formula; symmetry; method; result; observed
titanium pyroarsenate (TiAs2O7); C2; r²SCAN+D4; "density 4.10 g/cm³; energy above competing phases -41 meV/atom"; -
platinum(IV) oxide (PtO2); I41/amd; HSE06+D3; calculated band gap 0.53 eV; PtO2 (P-3m1): band gap 1.8 eV (nanostructure, quoted from Jin et al.)
AgCeSi; P63mc; r²SCAN; formation energy -0.56 eV/atom; -
MgBa2F6; P63mc; r²SCAN; "density 5.25 g/cm³; energy above competing phases 26 meV/atom; cohesive energy 5.28 eV/atom"; -